- MnFeCo₄Si₂ (space group P4/mmm): DFT (PBE) mean atomic volume 11 Å^3/atom
- NiMnF₄ (space group Cmmm): r²SCAN+U mean atomic volume 12 Å^3/atom
- NaMgSCl₇ (space group R3): DFT (r2SCAN) mean atomic volume 34 Å^3/atom
- Ba₂NbN₃ (space group Cmc2₁): DFT (r2SCAN) mean atomic volume 21 Å^3/atom
- Ce₂MgSn₄Bi (space group I4/mmm): DFT (r2SCAN) mean atomic volume 27 Å^3/atom
- Rb₂MnTiBr₆ (space group Pmma): r²SCAN+U+rVV10 mean atomic volume 31 Å^3/atom
- Zr2Cu3Al (space group P63/mmc), no spin: DFT (r2SCAN) mean atomic volume 16 Å^3/atom
- Bi₂ZnB₂O₇ (space group P-42₁m): r²SCAN+rVV10 mean atomic volume 11 Å^3/atom [lab value: Bi2ZnB2O7 (Pba2): volume 12.13 Å³/atom (293 K, diffraction)]
- TlSnI₃ (space group Imma): DFT (r2SCAN) mean atomic volume 44 Å^3/atom
- Ba₂YBiO₆ (space group I4/m): DFT (r2SCAN) mean atomic volume 16 Å^3/atom [lab value: Ba2YBiO6 (Fm-3m): volume 15.73 Å³/atom (diffraction)]
- Rb₂GeSe₃ (space group C2/m): r²SCAN+rVV10 mean atomic volume 34 Å^3/atom [lab value: volume 33.99 Å³/atom (diffraction)]
- Li₄Rh₃Ge (space group Pmn2₁): DFT (r2SCAN) mean atomic volume 13 Å^3/atom